{"compound": "NaHS (sodium sulfhydrate)", "space_group": "R3m", "method": "r2SCAN+D4", "ΔH_f [eV atom⁻¹]": -0.85, "lab value": "NaHS (R-3m): formation enthalpy = -56.5 kcal/mol (298 K)"}
{"compound": "ZrTi₂Ni₉", "space_group": "C2/m", "system": "Mg dopant on a Ti site (Mg_Ti), 1 of 6 replaced", "method": "r2SCAN", "lattice constant a [angstrom]": 8.902, "unit-cell edge length b [angstrom]": 5.137, "c [angstrom]": 6.920, "mean dopant-site bond length (CN = 12) [angstrom]": 2.608, "per-atom volume change ΔV/V_0 [%]": 0.337}
{"compound": "CuSnSbSe₃(110) surface", "space_group": "P2₁/m", "system": "10.7 Å thin film", "method": "r2SCAN", "remark": "doubtful: it includes the strain energy of another functional's geometry", "surface formation energy [J/m²]": 0.15}
{"compound": "ZrSiO₄ (zirconium(IV) silicate)", "space_group": "I4₁/amd", "system": "As dopant on a Si site (As_Si), 1 of 6 replaced", "method": "HSE06", "calculated widest band gap in the vicinity of the Fermi level [eV]": 3.350, "calculated energy separation between the highest filled and lowest empty states [eV]": 0.869, "net μ_spin per cell [μ_B]": 0.999, "highest spin moment of any atom [μ_B]": 0.205, "lab value": "undoped ZrSiO4 (I41/amd): band gap = 7.1 eV (estimate from synchrotron-excited luminescence spectra)"}
{"compound": "V₂W(101̄0) surface", "space_group": "P3̄m1", "system": "11.0 Å thin film", "method": "v2-sregTM", "electronic DOS in a window of about ±0.2 eV centered on the Fermi energy [states/eV per atom]": 1.270}
{"compound": "Ni₂CuAl", "space_group": "R3̄m", "method": "AM05", "electronic DOS in a window of about ±0.4 eV centered on the Fermi energy [states/eV per atom]": 1.115, "highest spin moment of any atom [μ_B]": 0.000}
{"compound": "LaHfP2", "space_group": "R-3m", "system": "neutral P interstitial, 28-atom cell", "method": "r2SCAN", "electronic DOS in a window of about ±0.4 eV centered on the Fermi energy [states/eV per atom]": 0.339}
{"compound": "Nb₆Ni₇", "system": "film, in (101̄1) orientation,, ~8 Å thick, outermost Nb replaced by Zr", "method": "BEEF-vdW", "calculated band gap [eV]": 0.00}